Computed values

With PBEsol, we obtain for Cs2Cd2Br3Cl3 in R-3m (1 + 1 superlattice) (remark: doubtful) a mean high-frequency relative permittivity of 4.022 and a zero-frequency electronic refractive index (directional average) of 2.005.
With PBE, we obtain for tetragonal CsNaTe in P4/nmm a mean high-frequency relative permittivity of 4.328 and a zero-frequency electronic refractive index (directional average) of 2.080.
With PBEsol, we obtain for La2AlGaO6 in P4/mmm (1 + 1 superlattice) a mean high-frequency relative permittivity of 4.897.
Calculations on hexagonal WMoSe₂S₂ in P6̄m2 (2/2 superlattice) with PBE+D3(BJ) (remark: doubtful) yield a mean high-frequency relative permittivity of 13.06 and a zero-frequency electronic refractive index (directional average) of 3.614.
Measurements on CsBr (Pm-3m) find an electronic permittivity of 2.8 and a refractive index of 1.67 (at 3000 nm). Calculations on rock-salt caesium bromide with PBEsol yield a mean high-frequency relative permittivity of 2.652, a zero-frequency electronic refractive index (directional average) of 1.629 and an extraordinary minus ordinary refractive index of 0.000.
With PBEsol, we obtain for KNaH2O2 in Pm a mean high-frequency relative permittivity of 2.405.
Experiment gives SnO2 (rutile, P42/mnm) an electronic permittivity of 4. Experiment gives SnO2 (tetragonal, P42/mnm) a refractive index of 1.996 (at 589 nm). With PBEsol, we obtain for anatase-type SnO2 in I41/amd a mean high-frequency relative permittivity of 4.183 and a zero-frequency electronic refractive index (directional average) of 2.045.
As measured, HfTiO4 (orthorhombic, Pbcn) has a refractive index of 2.2 (film, at 550 nm, annealed, XPS Hf:Ti 0.38:0.62). With LDA, we obtain for tetragonal hafnium titanate (HfTiO₄) in I4̄m2 (1/1 superlattice) a mean high-frequency relative permittivity of 5.438, a zero-frequency electronic refractive index (directional average) of 2.332 and an extraordinary minus ordinary refractive index of -0.145.
With r2SCAN, we obtain for CuPt-ordered Ga2PAs in R3m a mean high-frequency relative permittivity of 10.29 and a zero-frequency electronic refractive index (directional average) of 3.208.
With PBEsol, we obtain for orthorhombic TiSnO₄ in Pmma (2/2 superlattice) a mean high-frequency relative permittivity of 5.260 and a zero-frequency electronic refractive index (directional average) of 2.293.
Experiment gives La2O3 (P-3m1) an electronic permittivity of 4 (refractive index squared). Calculations on hexagonal lanthanum sesquioxide in P3̄m1 with PBEsol yield a mean high-frequency relative permittivity of 4.806.
With PBEsol, we obtain for marcasite-type OsP2 in Pnnm (remark: doubtful) a mean high-frequency relative permittivity of 17.91 and a zero-frequency electronic refractive index (directional average) of 4.233.
With PBEsol, we obtain for monoclinic In₂IBr in C2/m (2/2 superlattice) (remark: doubtful) a mean high-frequency relative permittivity of 9.959 and a zero-frequency electronic refractive index (directional average) of 3.156.
With PBEsol, we obtain for monoclinic GeZrO₄ in Pc a mean high-frequency relative permittivity of 5.019 and a zero-frequency electronic refractive index (directional average) of 2.240.
With LDA, we obtain for monoclinic Ge₄S₂TeSe in Pm (1/1 superlattice) (remark: doubtful) a mean high-frequency relative permittivity of 16.74 and a zero-frequency electronic refractive index (directional average) of 4.092.
Experimentally, AgCl (Fm-3m) has an electronic permittivity of 4.04 (square of refractive index) and a refractive index of 2.07 (face centered cubic, at 600 nm). Calculations on B1 silver monochloride with PBEsol yield a mean high-frequency relative permittivity of 5.523, a zero-frequency electronic refractive index (directional average) of 2.350 and an extraordinary minus ordinary refractive index of 0.000.
In experiments on GaN (P63mc), the electronic permittivity is 5.5 and the refractive index is 2.3 (wurtzite, at 1550 nm). With PBEsol, we obtain for α-gallium mononitride a mean high-frequency relative permittivity of 5.839 and a zero-frequency electronic refractive index (directional average) of 2.416.